Simulation summary

Al₂Ni₉Si in P4/mmm was studied in DFT (r2SCAN), where its compression modulus equals 213 GPa. Within DFT (r2SCAN), Al5Ge in Cmmm is found to have a compression modulus of 85 GPa. Mn5Co6Al in Cmmm was studied in DFT (r2SCAN), where its compression modulus equals 204 GPa. Within DFT (r2SCAN), PdRhLaSb₂ in P4/nmm is found to have a compression modulus of 112 GPa. Within r²SCAN+U, Fe2Ti3W(PO4)6 in P1 is found to have a compression modulus of 133 GPa. Ir₃MgLa₅O₁₆ in P1̄ was studied in DFT (r2SCAN), where its compression modulus equals 152 GPa. ZnPd₂La in R3̄m was studied in DFT (r2SCAN), where its compression modulus equals 88 GPa. Sc3ZnN in Cmmm was studied in DFT (r2SCAN), where its compression modulus equals 101 GPa. AlZn₃Sc₄ in R3̄m was studied in DFT (r2SCAN), where its compression modulus equals 82 GPa. Within DFT (r2SCAN), Ti6C3O2N in C2/m is found to have a compression modulus of 253 GPa. Rh₂FeCr in Pmmm was studied in DFT (r2SCAN), where its compression modulus equals 204 GPa. RuCaSrO₄ in I4mm was studied in DFT (r2SCAN), where its compression modulus equals 152 GPa. Within DFT (r2SCAN), GaPt₂Y₂ in C2/c is found to have a compression modulus of 115 GPa. Within DFT (r2SCAN), AlNi₂Hf₂ in P4/mbm is found to have a compression modulus of 157 GPa. Within DFT (r2SCAN), ZrNi4Rh in F-43m is found to have a compression modulus of 209 GPa. Y2Ru2In in Immm was studied in DFT (r2SCAN), where its compression modulus equals 107 GPa. trititanium aluminide (Ti₃Al) in Pmmn was studied in DFT (r2SCAN), where its compression modulus equals 108 GPa. In the lab, Ti3Al (P63/mmc) shows a bulk modulus of 113 GPa. ZnCuPt₂Ba₄ in P6̄m2 was studied in r²SCAN+rVV10, where its compression modulus equals 22 GPa. technetium tetrabromide (TcBr₄) in Pbca was studied in r²SCAN+rVV10, where its compression modulus equals 16 GPa. Within r²SCAN+rVV10, cesium plutonyl chloride (Cs₂PuO₂Cl₄) in C2/m is found to have a compression modulus of 18 GPa. Within DFT (r2SCAN), Ga₂Pd₄Mg₃ in P3̄m1 is found to have a compression modulus of 113 GPa. Pt₂SrS₄ in P2₁/m was studied in DFT (r2SCAN), where its compression modulus equals 57 GPa. Bi₂GaLa in P4/mmm was studied in r²SCAN+rVV10, where its compression modulus equals 57 GPa. LaYPtAu in Amm2 was studied in DFT (r2SCAN), where its compression modulus equals 89 GPa. Within DFT (r2SCAN), SrRu2Al9 in P6/mmm is found to have a compression modulus of 82 GPa. Within DFT (r2SCAN), ScHfZn4 in Pmmm is found to have a compression modulus of 104 GPa. Within DFT (r2SCAN), Sc4Cu2AgGa in R-3m is found to have a compression modulus of 92 GPa. CrSrF₄ in C2/c was studied in r²SCAN+U, where its compression modulus equals 55 GPa. Within DFT (r2SCAN), cubic barium bismuthate in Fm3̄m is found to have a compression modulus of 121 GPa. Experimentally, BaBiO3 (C2/m) has a bulk modulus of 157 GPa (high-pressure X-ray diffraction). Within DFT (r2SCAN), InPt₂Sr in R3̄m is found to have a compression modulus of 65 GPa. AlZn₂PdIr₂Zr₃ in Amm2 was studied in DFT (r2SCAN), where its compression modulus equals 158 GPa. Sn₃La₅As in P6₃/mcm was studied in DFT (r2SCAN), where its compression modulus equals 53 GPa.